| Crystal | Space group | Case | measured | Method | Remark | Calculated minimum direct band gap [eV] |
|---|---|---|---|---|---|---|
| rhombohedral Sb2Te3 | R-3m | - | - | HSE06, corrected for spin-orbit coupling | - | 0.35 |
| RbCuZrS3 | Cmcm | at the r2SCAN geometry | band gap = 1.44 eV (diffuse reflectance) | DD-RSH-CAM with spin-orbit coupling | - | 1.96 |
| NaBa2Cu3S5 | C2/m | - | - | PBE | - | 0.85 |
| Cu3SbSe3 | Pnma | at the r2SCAN geometry | - | HSE06 | - | 1.52 |
| SrHI3O9 | P21/c | at the r2SCAN geometry | - | HSE06 with spin-orbit coupling | - | 4.53 |
| fergusonite LaNbO4 | C2/c | - | optical gap = 4.35 eV (from a fit that allows for excitons, at an unstated temperature, by diffuse reflectance, on a powder) | HSE06+D3 | - | 5.49 |
| orthorhombic perovskite SmFeO3 | - | - | optical gap = 2.06 eV | rVV10 | 4f levels left out | 0.49 |
| KCu4AsS4 | P21 | - | - | r²SCANh | - | 2.22 |
| Cs2CdSn3Se8 | P212121 | geometry optimized at the r²SCAN+rVV10 level | band gap = 2.16 eV (orthorhombic) | G₀W₀@r²SCAN, plus r²SCAN's shift by spin-orbit coupling | - | 2.39 |
| pyrite-type RuSe2 | - | at the r2SCAN geometry | - | r²SCAN0 | - | 2.18 |
| Na3Sn2ClF6 | R-3c | - | - | r²SCAN0 | - | 5.47 |
| anglesite (PbSO4) | Pnma | - | - | rVV10 | - | 4.16 |
| chalcopyrite AgAlS2 | - | at the r2SCAN geometry | band gap = 3.19 eV (the energy of the direct band-edge exciton, at 300 K, by thermoreflectance spectroscopy, on a single crystal) | G₀W₀@r²SCAN | - | 3.44 |
| CrF2 | P21/c | - | - | rVV10 | - | 1.33 |
| Nb3Se5Cl7 | P21/m | - | band gap = 1.49 eV (monoclinic, 300 K) | HSEsol | - | 2.09 |
| Be3Mn4Si3O12S | P-43n | - | - | HSE06 | - | 4.77 |